First-principles data

Crystal & Space group & Case & Method & Remark & Result & measured \\
\hline
barium magnesium fluoride (BaMgF4) & #36 & - & LAK, Reuss's bound, as under hydrostatic pressure & - & incompressibility 59 GPa & bulk modulus = 60.65 GPa (orthorhombic, 293 K, adiabatic, Hill average of measured single-crystal constants, ultrasonic pulse) \\
osmium diantimonide (OsSb2) & #58 & r2SCAN-optimized structure & HSE06 with spin-orbit coupling & - & computed smallest valence-to-conduction band separation at the same k-point 1.38 eV & - \\
tetragonal dimolybdenum nitride & - & - & vdW-DF3-opt2 & - & ΔH_f -0.4 eV atom⁻¹ & formation enthalpy = -81.89 kJ/mol (powder, 298 K, combustion calorimetry) \\
Fe2VSn & #225 & - & HSE06 & - & cell volume per atom 14 Å³ per atom & volume = 13.23 Å³/atom (diffraction) \\
Ti2InC MAX phase & - & - & vdW-DF-cx & - & lattice parameter along the a axis 3.115 Å; cell parameter along the c axis 14.027 Å & a = 3.13, c = 14.06 Å (MAX phase) \\
CaC2 & I4/mmm & - & PET-OMat (a learned potential that was trained on PBE), at its own relaxed structure and not DFT's & - & cell volume per atom 16 Å³ per atom & CaC2 (P-1): volume = 16.32 Å³/atom (diffraction) \\
Na2CdGe2S6 & #9 & - & revTPSS & - & lattice parameter along the a axis 7.413 Å; b 12.758 Å; cell parameter along the c axis 11.654 Å; lattice parameter β 99.25 degrees & - \\
rhombohedral perovskite lanthanum aluminum oxide & - & - & PBE0 & - & cell volume per atom 11 Å³ per atom & volume = 10.85 Å³/atom (diffraction) \\
Cs2CuNbSe4 & #70 & lattice parameters and atomic positions from r2SCAN+rVV10 & HSE06 & - & computed band gap 2.5 eV & - \\
Pd3Pb & #221 & - & LAK & - & ΔH_f -0.2 eV atom⁻¹ & formation enthalpy = -118 kJ/mol (give or take 0.032, by direct synthesis calorimetry) \\
monoclinic copper(II) oxide & #15 & - & HSE06+D3 & the highest polar mode's & ν_TO(Γ) 561 1/cm & - \\
apatite calcium fluoride phosphate & - & - & r2SCAN0 & - & polycrystalline shear modulus G 47.2 GPa; polycrystalline elastic modulus E 122 GPa; orientation-averaged Poisson's ratio 0.293; elastic tensor component C11 158 GPa; elastic tensor component C12 50.1 GPa; elastic tensor component C13 68.8 GPa & shear modulus = 46.6 GPa (fluorapatite, isotropic polycrystalline average), Young's modulus = 120 GPa (fluorapatite, mineral, ultrasonic), Poisson's ratio = 0.27 (fluorapatite, isotropic polycrystalline average), C11 = 150.5 GPa (fluorapatite, single crystal, 298 K, natural Durango crystal, adiabatic, ultrasonic pulse superposition), C12 = 50 GPa (by ultrasound, on a single crystal), C13 = 57.5 GPa (fluorapatite, single crystal, 298 K) \\
KSb & P21/c & on the r2SCAN+rVV10 structure & G0W0@HSE06 & - & computed smallest valence-to-conduction band separation at the same k-point 1.65 eV & band gap = 0.9 eV \\
RbCu2VS4 & Ama2 & on the r2SCAN structure & CAM-B3LYP & - & computed smallest valence-to-conduction band separation at the same k-point 5.03 eV & band gap = 1.45 eV (optical measurement) \\
bowieite (rhodium sesquisulfide) & - & r2SCAN-optimized structure & r2SCAN with independent particles and HSE06's gap, where absorption reaches 1 per μm & - & computed optical band gap energy 1.58 eV & band gap = 0.8 eV (orthorhombic, thermal gap) \\
MgCu2 & Fd-3m & - & r2SCAN, Reuss's bound at 300 K & - & incompressibility 97 GPa & bulk modulus = 88.8 GPa (single crystal, 200 K, adiabatic, from single-crystal elastic constants) \\
alpha-Fe2O3 & R-3c & - & rVV10 & - & computed band gap 0.5 eV & band gap = 2.03 eV (hematite (alpha), powder, UV-vis diffuse reflectance) \\
zircon-type yttrium chromate(V) & - & - & revPBE, Reuss's bound, as under hydrostatic pressure & - & incompressibility 110 GPa & bulk modulus = 136 GPa (zircon, powder, 300 K, high-pressure XRD) \\
potassium magnesium carbonate (K2Mg(CO3)2) & #166 & - & r2SCAN & - & lattice parameter along the a axis 5.154 Å; cell parameter along the c axis 17.184 Å & a = 5.154, c = 17.288 Å (single crystal, synchrotron single-crystal XRD) \\
alunite (KAl3(SO4)2(OH)6) & - & - & LDA & - & v_L 7.34 km s⁻¹; v_T 4.51 km s⁻¹; Debye temperature θ_D 708 K & - \\
ferroelectric LiTaO3 & R3c & - & PBE0 & - & computed band gap 6.2 eV & band gap = 4.8 eV (powder, UV-vis diffuse reflectance) \\
layered perovskite distrontium ruthenate & - & - & SCAN & - & cell volume per atom 14 Å³ per atom & volume = 13.64 Å³/atom (diffraction) \\
barium zinc oxysulfide (BaZnOS) & #63 & - & r2SCANh & - & ΔH_f -2.1 eV atom⁻¹ & - \\
D022 TaPd3 & I4/mmm & - & OFR2 & - & ΔH_f -0.5 eV atom⁻¹ & formation enthalpy = -144.4 kJ/mol (direct synthesis calorimetry at 1473 K) \\